Computed values

Within r2SCAN, the (100) surface of HoPd2Sn in Fm-3m (ending in half a plane of Pd over HoSn) is found to have a workfunction of 4.1 eV.
the (112) Co5 Ni2 surface in No. 12 (outermost layer Co5 Ni2, subsurface Co5 Ni2) was studied in r2SCAN, where its workfunction equals 5.0 eV.
the (113) Bi2 In1 Mg9 surface in No. 123 (outermost layer Bi2 In1 Mg9, subsurface Bi2 In1 Mg9) was studied in r2SCAN, where its workfunction equals 3.7 eV.
the (100) B10 Fe1 Th2 surface in No. 55 (outermost layer a half-occupied layer of B, subsurface B and ThB<sub>2</sub>) was studied in r2SCAN, where its workfunction equals 3.7 eV.
The (100) surface of WAlB in Cmcm (ending in WAlB over WAlB) was studied in r2SCAN, where its workfunction equals 4.8 eV.
the (11-20) Al3 Ge2 La3 Pd1 surface in No. 189 (outermost layer a half-occupied layer of Al, subsurface Al) was studied in r2SCAN, where its workfunction equals 3.4 eV.
The (10-11) surface of NbC in P63/mmc (ending in C over Nb, half a plane of Nb, 2 C (out of 3 C), C, half a plane of Nb and Nb) was studied in r2SCAN, where its workfunction equals 4.3 eV. Experiment gives NbC (Fm-3m) a work function of 4.1 eV.
The (121) surface of Sc3Cu4Ge4 in Immm (ending in Cu over Ge) was studied in r2SCAN, where its workfunction equals 4.3 eV.
the (10-10) Mo1 N2 Zn1 surface in No. 186 (outermost layer Mo1 N2 Zn1, subsurface Mo1 N2 Zn1) was studied in r2SCAN, where its workfunction equals 4.8 eV.
Within r2SCAN, the (111) rocksalt VN surface (outermost layer a half-occupied layer of V, subsurface N) is found to have a workfunction of 3.8 eV. Experiment gives VN (Fm-3m) a work function of 3.56 eV.
the (001) Ca8 In3 surface in No. 2 (outermost layer 3 Ca, subsurface In) was studied in r2SCAN, where its workfunction equals 2.7 eV.
the (001) Cu1 Sb2 Y1 surface in No. 129 (outermost layer 2 Sb, subsurface Y) was studied in r2SCAN, where its workfunction equals 5.1 eV.
Within r2SCAN, the (110) surface of CaBe13 in Fm-3c (ending in Be over 2 Be) is found to have a workfunction of 4.5 eV.
Within r2SCAN, the (001) surface of La12MgIn3 in P4/mmm (ending in LaMg over 2 La) is found to have a workfunction of 2.8 eV.
Within r2SCAN, the (100) Ag1 Cu4 Sm1 surface in No. 216 (outermost layer a half-occupied layer of Ag, subsurface 2 Cu) is found to have a workfunction of 4.2 eV.
the (116) As1 Ca1 Pt1 surface in No. 109 (outermost layer As, subsurface Ca) was studied in r2SCAN, where its workfunction equals 4.1 eV.